Calculated properties

Calculations on La6IrO12 (space group R-3) with r2SCAN meta-GGA yield a largest atomic moment of 1.22 μB, a magnetisation of 0.00 T and a lead of parallel spins over the best other order of -1 meV per magnetic atom.

Calculations on NaAsTeO6 (space group P-31c) (temperature: 300) with Boltzmann equation in the hybrid HSE06 yield a mean lattice thermal conductivity at 300 K by the Boltzmann equation in HSE06 of 13.53 W/(m K), a lattice thermal conductivity in its worst direction at 300 K by the Boltzmann equation in HSE06 of 1.28 W/(m K), a ratio of the best direction's lattice thermal conductivity to the worst's at 300 K by the Boltzmann equation in HSE06 of 15.38, a mean width of the phonons, as a share of their frequency, at 300 K by the Boltzmann equation in HSE06 of 1.58 % and a share of the lattice thermal conductivity that is tunnelling between modes at 300 K by the Boltzmann equation in HSE06 of 1.82 %.

With r2SCAN meta-GGA, we obtain for CeRh4Zn3 (space group R-3m) a magnetic moment of 0.00 μB/atom.

Calculations on DyMgAl (space group P-62m) with r2SCAN meta-GGA yield a formation energy of -0.36 eV/atom.

Calculations on rhombohedral BiFeO3 with HSE06 hybrid DFT yield a magnetic moment of 0.00 μB/atom. Experiment gives BiFeO3 (perovskite) a saturation moment per atom of 0.01 μB (in a saturating field, 5 K, weak ferromagnetism of canted antiferromagnet, epitaxial film, SQUID magnetometry).

Calculations on Mg2SeS (space group R-3m) (temperature: 900, bands: hse06, carriers: electrons, doping: 19) with AMSET without the carriers' screening of phonons (r2SCAN's bands fitted to HSE06's, with spin-orbit coupling) yield a mobility of electrons at 900 K by AMSET of 14 cm²/(V s), a mobility of electrons at 900 K by AMSET along the second-best axis of 14 cm²/(V s), a share of polar phonons in the pure crystal's scattering of electrons at 900 K of 96 %, a rate at which polar phonons scatter electrons in the pure crystal at 900 K of 351.2 per ps, a mobility with 10¹⁹ electrons per cm³ at 900 K by AMSET of 14 cm²/(V s) and a conductivity with 10¹⁹ electrons per cm³ at 900 K by AMSET of 22 S/cm.

With DD-r2SCANH with spin-orbit coupling, we obtain for Ga2TiO5 (space group Pnma) an excess of the least direct gap over the band gap by DD-r2SCANH of 0.00 eV.

With r2SCAN+U, we obtain for Al2MoO6 (space group P42/mnm) a bulk modulus of 235 GPa.

With r2SCAN meta-GGA, we obtain for AlB2-type MgB2 (space group P6/mmm) a bulk modulus of 153 GPa. Experiment gives MgB2 (P6/mmm) a bulk modulus of 155 GPa (hexagonal MgB2 (AlB2 type), powder, 300 K, synchrotron x-ray diffraction in diamond anvil cell).

Calculations on Ga5As3Te3 (space group Cm) (temperature: 300) with r2SCAN+rVV10 yield a lattice thermal conductivity along c at 300 K by the Boltzmann equation in r2SCAN of 8.68 W/(m K).

Calculations on Cs3ErTe3 (space group C2/m) with HSE06 hybrid DFT (remark: 4f moments left out) yield a magnetic moment of 0.00 μB/atom.

Calculations on TaVO5 (space group Pnma) with r2SCAN meta-GGA yield an electronic permittivity by r2SCAN of 4.39.

With r2SCAN meta-GGA, we obtain for a HoFeCo(001) slab (space group Imma) a work function of 3.24 eV.

With AMSET, without screening, in r2SCAN with spin-orbit coupling, we obtain for AgZnGaS3 (space group C222) (temperature: 300, carriers: holes, doping: 19) a mobility of holes at 300 K by AMSET of 23 cm²/(V s), a Seebeck coefficient with 10¹⁹ holes per cm³ at 300 K by AMSET of 354 μV/K and a peak power factor with holes at 300 K by AMSET of 5.8 μW/(cm K²).

With r2SCAN+DMFT at 600 K with a fixed double counting, paramagnetic, with an assumed rate for phonons, we obtain for ScFe2Si2 (space group Pbcm) a resistivity at 600 K by DMFT of 648 μΩ cm.

Calculations on La3GaO6 (space group Cmc21) with r2SCAN meta-GGA yield a lattice thermal conductivity in r2SCAN at 300 K in the best direction of 4.19 W/(m K).

With derived from AMSET without the carriers' screening of phonons (r2SCAN's bands fitted to HSE06's, with spin-orbit coupling), and from the phonons' Boltzmann equation (r2SCAN+rVV10), we obtain for TlBiSe2 (space group R-3m) a peak figure of merit with electrons at 600 K for the lattice scaled from 300 K of 0.609.

Calculations on Mg3HgTe4 (space group P-43m) with r2SCAN meta-GGA yield a lattice thermal conductivity along a at 300 K by the Boltzmann equation in r2SCAN of 2.50 W/(m K), a lattice thermal conductivity along b at 300 K by the Boltzmann equation in r2SCAN of 2.50 W/(m K), a lattice thermal conductivity along c at 300 K by the Boltzmann equation in r2SCAN of 2.50 W/(m K), a free path beyond which half of the heat is carried at 300 K by the Boltzmann equation in r2SCAN of 26.7 nm, a mean lattice thermal conductivity with one isotope of each element at 300 K by the Boltzmann equation in r2SCAN of 2.55 W/(m K) and a share of the heat-carrying phonons' scattering that is by four-phonon collisions at 300 K by the Boltzmann equation in r2SCAN of 24.9 %.

With HSE06 hybrid DFT, we obtain for olivine-type NaGdGeO4 a computed band gap of 5.42 eV.

With HSE06 hybrid DFT, we obtain for GaSe (space group P-6m2) a computed band gap of 1.84 eV. Experiment gives it a band gap of 2.1 eV (layered bulk, photoluminescence).

Calculations on ZrGe2 (space group Cmcm) with DFT (PBEsol) yield a density of 7.37 g/cm³, an energy above competing phases of -98 meV/atom and a states at Fermi level of 0.27 per eV per atom.

With r2SCAN meta-GGA, we obtain for Au2Al2Sn (space group P63/mmc) a bulk modulus of 104 GPa.

With Boltzmann equation in r2SCAN+U, we obtain for TiSnO4 (space group Cmmm) a share of the lattice thermal conductivity that is tunnelling between modes at 300 K by the Boltzmann equation in r2SCAN+U of 6.92 %, a ratio of the best direction's lattice thermal conductivity to the worst's at 300 K by the Boltzmann equation in r2SCAN+U of 3.87, a lattice thermal conductivity in its worst direction at 300 K by the Boltzmann equation in r2SCAN+U of 3.96 W/(m K), a mean width of the phonons, as a share of their frequency, at 300 K by the Boltzmann equation in r2SCAN+U of 6.33 % and a mean lattice thermal conductivity at 300 K by the Boltzmann equation in r2SCAN+U of 9.18 W/(m K).

With r2SCAN meta-GGA, we obtain for RhGeS (space group P21/c) an electron-phonon coupling λ with 0.05 holes per atom in r2SCAN of 0.311, a logarithmic mean energy of the phonons that couple with 0.05 holes per atom in r2SCAN of 19.9 meV, a superconducting temperature by anisotropic theory with 0.05 holes per atom in r2SCAN of 0.1 K and a superconducting temperature with 0.05 holes per atom in r2SCAN of 0.1 K.